First-principles data

crystal, space group, case, functional, remark, result, measured
RhBiSe(001) surface, P213, 6.3 Å film, vdW-DF-cx, -, WF 4.3 eV, -
Sc3ZnGa2, P4/mmm, -, r2SCAN, -, a-axis length 3.314 Å; unit cell dimension c 10.13 Å, -
InSnSe3(001) surface, P-1, 7.2 Å film, HSE06, -, calculated band gap E_g 2.1 eV, -
TaSn4Se10, P-3m1, "Cl replacing Se (ClSe) (site 2 of 5), 1 in 30", r2SCAN-L, -, electronic density of states near the Fermi level (within about 0.4 eV) 0.281 states/eV per atom, -
rock-salt ZnO, Fm-3m, -, HSE06, -, calculated largest energy gap near the Fermi level 2.695 eV; calculated energy gap between occupied and unoccupied states 2.695 eV, ZnO (P63mc): band gap = 3.35 eV (300 K)
double perovskite Ba2ZnWO6, -, -, HSEsol, -, calculated largest energy gap near the Fermi level 4.242 eV; calculated energy gap between occupied and unoccupied states 4.242 eV, -
K3Ta2BiO9, P-3m1, "W replacing Ta (WTa), 1 in 4", mBEEF, -, net spin magnetisation per cell 0.937 Bohr magnetons; largest atomic spin magnetic moment 0.231 Bohr magnetons, -
triclinic CuWO4, P-1, -, PBEsol+U, "not the ground state; doubtful: the run may have ended in a false, metastable or unconverged electronic or spin state", largest atomic spin magnetic moment 0.000 Bohr magnetons, ordered moment = 0.67 μB (for Cu)
Pb2MgCdSn2Se6, C2, -, HSE06+BSE, -, median ħω of optical transitions 2.777 eV, -
Fe2CoNi(110) surface, Pmmm, 4.0 Å film, PBEsol, -, E_surf 2.4 J m-2, -
VCo2NiSi5, P3m1, -, r2SCAN, -, E_f -0.4 eV per atom, -
Cs2SrMgBi2, P-4m2, "neutral vacancy on the Cs sublattice (VCs), 24-atom cell", PBEsol, "doubtful: the moment doesn't fit the electron count, so bands are partly filled on this k-mesh", net spin magnetisation per cell 0.677 Bohr magnetons; largest atomic spin magnetic moment 0.061 Bohr magnetons, -